DFT results

1. CaMgF4 (space group C2/c), neutral missing calcium atom, 24-atom cell: hybrid DFT (HSE06) calculated largest energy gap near the Fermi level 6.228 eV, calculated E_LUMO − E_HOMO 0.129 eV, M_tot per cell 2 Bohr magnetons, largest on-site spin moment 0.495 Bohr magnetons
2. Sc4PtPd2Zn (space group R-3m): r²SCAN+SOC density of states within about 0.4 eV of the Fermi energy 0.651 states/eV per atom
3. Nb2TiVS5O3 (space group Cm): hybrid DFT (HSE06) (remark: doubtful: it includes the strain energy of another functional's geometry) formation energy from the elements -1.67 eV atom⁻¹
4. MgCdSSe (space group Cm), (010) surface, 4.2 Å film: DFT (PBEsol) calculated direct gap E_g,dir 2.706 eV
5. VTaO4 (space group I-4m2), neutral missing tantalum atom, 30-atom cell, from the pure elements: DFT (PBEsol) energy of formation 3.60 eV
6. USeO5 (space group P21/m): r²SCAN+D3(BJ) V/N 15.1 A^3/atom; vs lab value: volume = 15.22 Å³/atom (diffraction)
7. ZrMoZn4 (space group F-43m), neutral zinc antisite on the zirconium site, 24-atom cell: hybrid DFT (HSE06) density of states within about 0.4 eV of the Fermi energy 0.493 states/eV per atom
8. CaLaAsSe (space group R3m): DFT (PBEsol) min. optical phonon freq. at Γ (imag. as negative) 108.1 cm-1